DFT results

PBE+D3(BJ) run on monoclinic Mo4S3Se5 (Pm), ε_[100] = -0.5%, uniaxial finished: cell volume per atom = 18.8 Å³/atom
DFT (LDA) run on monoclinic Si5Sn3 (Cm), under uniaxial strain of -3.6% in the [100] direction, other dimensions fixed finished: uniaxial stress (+ tensile, − compressive) = -5.308 GPa
DFT (LDA) run on cubic Laves phase SrPd2 (Fd-3m) finished: cell volume per atom = 19.0 Å³/atom; vs measured: volume = 19.77 Å³/atom (diffraction)
DFT (LDA) run on cubic hafnium silicate (F-43m) finished: static k value = 3.8; vs measured: HfSiO4 (amorphous): static permittivity = 11
DFT-PBEsol run on orthorhombic Na3Nb2O9Ta (Amm2) finished: cell volume per atom = 12.3 Å³/atom
DFT-PBEsol run on K2CuBiCl6 (Fm-3m) finished: CBM effective mass = 0.38 m_e
DFT (r2SCAN) run on monoclinic BInN2 (C2/m) finished: calculated minimum direct band gap = 0.251 eV
DFT (LDA) run on tetragonal Al2CoMo (P4/mmm) finished: cell volume per atom = 12.8 Å³/atom
r2SCAN+rVV10 run on hexagonal Hf3Si3Ti2 (P63/mcm) (remark: doubtful: it includes the strain energy of another functional's geometry) finished: heat of formation = -0.89 eV per atom
WC run on ZrSSe, sheet, -0.8% biaxial strain in its plane finished: conduction band minimum below the vacuum level = 5.23 eV
DFT-PBEsol run on Ge2SSe, sheet finished: conduction band minimum below the vacuum level = 3.43 eV
MACE-MPA-0 (machine-learned potential) run on trigonal CSiSnTa (P3m1) finished: cell volume per atom = 16.0 Å³/atom